Experimentally, Ga0.75Al0.25As (alloy, F-43m) has a band gap of 1.81 eV (film, 300 K, direct, reflectivity). At the HISS level, Ga3AlAs4 in Amm2 shows a calculated VBM–CBM gap of 2.0 eV.
According to HSE06 hybrid DFT, ZnGa2Te2Se2 in C2 has a calculated VBM–CBM gap of 1.7 eV.
At the AM05 level, Mo2AlC MAX phase shows a calculated VBM–CBM gap of 0.0 eV.
According to HSE06 hybrid DFT, Rb2CdF2Cl2 in I4/mmm has a calculated VBM–CBM gap of 5.3 eV.
According to HISS+SOC, ZrTaAlC in P63mc (on the lattice of TiTaAlC) has a calculated VBM–CBM gap of 0.0 eV.
In the lab, InP (F-43m) shows a band gap of 1.35 eV (300 K). At the HSE06 hybrid DFT level, zinc-blende indium phosphide shows a calculated VBM–CBM gap of 1.4 eV.
According to HSE06 hybrid DFT, Pb3Sn2SeTe4 in I4mm (at 3 GPa) has a calculated VBM–CBM gap of 0.2 eV.
Measurements on NaBiS2 (alloy, Fm-3m) find a band gap of 1.4 eV (nanostructure, optical absorption). At the HSE06 hybrid DFT level, tetragonal sodium bismuth sulfide in No. 141 shows a calculated VBM–CBM gap of 1.2 eV.
Experiment gives MgTe (phase not stated) a band gap of 3.49 eV. According to GW (G0W0 from r²SCAN), MgTe in P42/mnm has a calculated VBM–CBM gap of 4.1 eV.
According to GW (G0W0 from HSE06), trigonal scandium indium nitride (ScIn2N3) in No. 164 has a calculated VBM–CBM gap of 2.3 eV.
According to HISS, NbAu in P4/mmm has a calculated VBM–CBM gap of 0.0 eV.
At the r²SCAN+SOC level, trigonal Sc2Cu3Zn intermetallic in No. 164 (cell parameters taken from Sc2Ir3Zn) shows a calculated VBM–CBM gap of 0.0 eV.
At the SCAN+rVV10 level, monoclinic tin cadmium selenide (Sn5CdSe6) in No. 12 shows a calculated VBM–CBM gap of 0.2 eV.
In experiments on unstrained SrO (Fm-3m), the band gap is 5.8 eV. At the HSE06 hybrid DFT level, rock-salt SrO in Fm-3m (+1.5% uniaxial strain along [001]) shows a calculated VBM–CBM gap of 4.7 eV.
At the PBEsol+U+SOC level, PbMn2O6 in P-31m (remark: not the ground state) shows a calculated VBM–CBM gap of 0.4 eV.
According to DFT (PBEsol), SrHg2Ga2 in I4/mmm has a calculated VBM–CBM gap of 0.0 eV.
According to HSE06 hybrid DFT, orthorhombic barium calcium zinc antimonide (BaCaZnSb2) in No. 36 (cell parameters taken from BaCaZnBi2) has a calculated VBM–CBM gap of 0.6 eV.
In the lab, unstrained ZnO (phase not stated) shows a band gap of 3.37 eV (intrinsic ZnO). At the HSE06 hybrid DFT level, rhombohedral zinc oxide in No. 160 (uniaxially strained by +4.5% along [0001], zero transverse strain) shows a calculated VBM–CBM gap of 2.3 eV.
Experimentally, SnO2 (P42/mnm) has a band gap of 3.6 eV (n-type). At the TM level, rutile tin dioxide in No. 136 (biaxially strained by +1% in the (100) plane) shows a calculated VBM–CBM gap of 1.0 eV.
At the MS1 level, monoclinic In3Ga3Sb2As2P2 in No. 8 (remark: doubtful: the gap is so narrow that the bands may be crossed or inverted) shows a calculated VBM–CBM gap of 0.1 eV.
According to GW (G0W0 from PBEsol), cubic vanadium iron antimonide (VFeSb) in No. 216 (ε_[001] = +0.5%, uniaxial) has a calculated VBM–CBM gap of 0.4 eV.
At the SG4 level, BaCaAs2 in P-6m2 (-2% uniaxial strain along [1-100]) shows a calculated VBM–CBM gap of 0.0 eV.
According to rev-vdW-DF2, rhombohedral ScSI in No. 166 (cell parameters taken from YSI) has a calculated VBM–CBM gap of 1.7 eV.
At the HSE06 hybrid DFT level, hexagonal mercury zinc sulfide (HgZn2S3) in No. 186 shows a calculated VBM–CBM gap of 1.8 eV.